When C<sub>8</sub>H<sub>6</sub>O<sub>4</sub>S<sub>2</sub>W [P-1, triclinic] (at 1 GPa) is calculated with r²SCAN0, the calculated smallest direct gap is 3.294 eV.
When Se [C222<sub>1</sub>, orthorhombic] is calculated with DFT (LDA) (remark: doubtful: it relaxed to a cell whose proportions differ from the given one's by over 8%), the calculated smallest direct gap is 0.849 eV. Experiment gives Se (P3221) a smallest direct gap of 1.95 eV (at an unstated temperature).
When C<sub>4</sub>H<sub>12</sub>Br<sub>6</sub>O<sub>4</sub>Ta<sub>2</sub> [P-1, triclinic] is calculated with HSE06+D3(BJ), the calculated smallest direct gap is 3.673 eV.
When cubic KTaO<sub>3</sub> (+0.5% biaxial strain in the (110) plane) is calculated with DFT-HSE06, the calculated smallest direct gap is 4.111 eV, the energy difference ΔE with respect to the unstrained lattice is 0.740 meV atom⁻¹ and the average in-plane stress (tensile positive) is 2.119 GPa. Experiment gives unstrained KTaO3 (Pm-3m) a smallest direct gap of 4.35 eV (single crystal, spectroscopic ellipsometry).
We ran DFT-PBEsol on YBi3Mo4N12 [C2] and found that its calculated smallest direct gap is 1.143 eV.
When 3R-GaSe is calculated with HSE06+D3, the calculated smallest direct gap is 1.893 eV. When it is measured, the band gap is 2.1 eV (Photoluminescence).
When MgKCl<sub>3</sub> [R-3, rhombohedral] is calculated with DFT-HSE06, the calculated smallest direct gap is 6.706 eV.
When Rb2SiH6 [Fm-3m] (-3% biaxial strain in the (111) plane) is calculated with DFT-HSE06, the calculated smallest direct gap is 3.663 eV, the m<sub>h</sub>* (harmonic average over directions) is 1.376 m_e, the energy difference ΔE with respect to the unstrained lattice is 3.439 meV atom⁻¹ and the average in-plane stress (tensile positive) is -1.182 GPa.